{"formula": "TiIrPb", "sg": "#189", "case": "at 2 GPa", "xc": "PW91", "calculated band gap [eV]": 0.00}
{"formula": "ordered Zr0.5Ti0.5O2", "sg": "#119", "case": "-2.4% uniaxial strain along [110]", "xc": "PBEsol", "calculated smallest direct gap [eV]": 2.545, "experiment": "unstrained Zr0.5Ti0.5O2 (alloy, Pbcn): band gap 3.65 eV (diffuse reflectance at room temperature)"}
{"formula": "HfTaSSe3", "sg": "P3m1", "case": "on the lattice of HfVSSe3", "xc": "PBE+D3(BJ)", "mean distance to the nearest neighbour [Å]": 2.589, "mean distance from the Ta site to its 6 nearest neighbours [Å]": 2.603}
{"formula": "Fe3Co2Pd2", "sg": "R3m", "xc": "LDA", "formation energy [eV/atom]": 0.14}
{"formula": "manganese phosphorus trisulfide (MnPS3)", "sg": "#12", "case": "+0.8% biaxial strain in the (001) plane", "xc": "rev-vdW-DF2", "longest distance from P to its first shell of neighbours [Å]": 2.207, "strain normal to the (001) plane [%]": -0.327}
{"formula": "LiCaSb", "sg": "P4/nmm", "case": "+2% biaxial strain in the (001) plane", "xc": "HSE06", "calculated band gap [eV]": 1.50}
{"formula": "alpha-palladium(II) chloride", "case": "on the lattice of CrCl2", "xc": "PBEsol", "mean distance to the nearest neighbour [Å]": 2.334, "mean distance from the Pd site to its 4 nearest neighbours [Å]": 2.334}
{"formula": "stishovite (SiO2)", "sg": "P42/mnm", "xc": "PBEsol", "calculated smallest direct gap [eV]": 5.145, "experiment": "optical gap 8.75 eV (single crystal, 290 K, optical absorption threshold)"}
{"formula": "titanium (Ti)", "sg": "#191", "case": "at 3 GPa", "xc": "PBEsol", "density of states within about 0.2 eV of the Fermi level [states/eV per atom]": 0.967}
{"formula": "CdMnSe2", "sg": "P3m1", "xc": "PBE", "remark": "not the ground state", "largest spin moment on one atom [μB]": 4.237}
{"formula": "ScBSb2", "sg": "#38", "xc": "TPSS", "calculated band gap [eV]": 0.00}
{"formula": "B2NSb", "sg": "P-3m1", "xc": "r²SCAN", "density of states within about 0.2 eV of the Fermi level [states/eV per atom]": 0.253, "mean Fermi velocity [10⁵ m/s]": 10.92}
{"formula": "Ta2Nb2CN3", "sg": "#156", "case": "+1.5% biaxial strain in the (0001) plane", "xc": "PBE", "density of states within about 0.2 eV of the Fermi level [states/eV per atom]": 0.274, "energy relative to the unstrained cell [meV/atom]": 10.07, "mean in-plane stress, positive in tension [GPa]": 9.952}
{"formula": "HfNbN2", "sg": "C2/m", "case": "+2.4% uniaxial strain along [100]", "xc": "PBE", "volume [Å³/atom]": 11.4}
{"formula": "Ba2CaTi3O9", "sg": "#38", "case": "-0.75% biaxial strain in the (001) plane", "xc": "PBE", "energy relative to the unstrained cell [meV/atom]": 1.523, "mean in-plane stress, positive in tension [GPa]": -2.430}
{"formula": "GeTi2O6", "sg": "#5", "xc": "PBEsol", "remark": "doubtful", "hole mass (harmonic mean over directions) [m_e]": 2.774}
{"formula": "Ga3PAs2", "sg": "#119", "xc": "LDA", "elastic constant C33 [GPa]": 124.9, "elastic constant C44 [GPa]": 61.97, "Poisson's ratio (Hill average)": 0.241, "Vickers hardness (empirical estimate) [GPa]": 7.430, "longitudinal speed of sound in a polycrystal [km/s]": 5.341, "transverse speed of sound in a polycrystal [km/s]": 3.119}
{"formula": "Ag3IBr2", "sg": "#164", "xc": "HSE06@PBE", "calculated band gap [eV]": 1.75}
{"formula": "Pd3Zn3SnGe", "sg": "#6", "xc": "PET-OMat-S (machine-learned potential)", "lowest optical phonon at the zone centre (negative if imaginary) [cm⁻¹]": 45.80}
{"formula": "Si3GeSn2", "sg": "#44", "xc": "MACE-MPA-0 (machine-learned potential)", "remark": "without LO-TO splitting", "highest zone-center phonon [cm-1]": 313}
{"formula": "Ru2GeSi", "sg": "P21", "case": "-0.8% uniaxial strain along [001]", "xc": "PBEsol", "volume [Å³/atom]": 13.5}
{"formula": "zinc sulfide (ZnS)", "sg": "#194", "xc": "PBEsol", "formation energy [eV/atom]": -0.52, "experiment": "ZnS (phase not stated): formation enthalpy -206 kJ/mol (298 K)"}
{"formula": "TiVGe2Si2", "sg": "#5", "xc": "r²SCAN", "density of states within about 0.2 eV of the Fermi level [states/eV per atom]": 0.341}
{"formula": "BiPSeTe2", "case": "2D sheet", "xc": "PBE", "remark": "doubtful", "ionization potential [eV]": 5.05}
{"formula": "Ge2Sc2Te5", "sg": "#164", "case": "P-3m1 order with 14% unlike pairs", "xc": "PET-OMat-S (machine-learned potential)", "remark": "doubtful: it includes the strain energy of another functional's geometry", "energy relative to the P-3m1 order with 29% unlike pairs [meV/atom]": -27.37}
{"formula": "CuO", "sg": "P42/mmc", "case": "+2% uniaxial strain along [110], other dimensions held", "xc": "PBE", "density of states within about 0.2 eV of the Fermi level [states/eV per atom]": 0.562, "mean Fermi velocity [10⁵ m/s]": 2.924, "energy relative to the unstrained cell [meV/atom]": 2.016, "uniaxial stress, positive in tension [GPa]": 2.865}
{"formula": "WNbSi2", "sg": "#71", "xc": "PET-OMat-S (machine-learned potential)", "volume [Å³/atom]": 15.3}
{"formula": "KNaNiF4", "sg": "#107", "case": "-1% uniaxial strain along [110]", "xc": "PW91", "magnetic moment [μB/atom]": 0.29}
{"formula": "Eu5Al5Sn", "sg": "#187", "xc": "PBE+U", "formation energy [eV/atom]": -0.39}
{"formula": "SiGeO4", "sg": "Pmn21", "xc": "MS2", "electron effective mass [m_e]": 0.34}
{"formula": "Pt2Cu3", "sg": "R-3m", "xc": "PET-OMat-S (machine-learned potential)", "volume [Å³/atom]": 13.6}
{"formula": "Gd2PtAl6Si4", "sg": "#166", "xc": "PBE+U", "formation energy [eV/atom]": -0.52}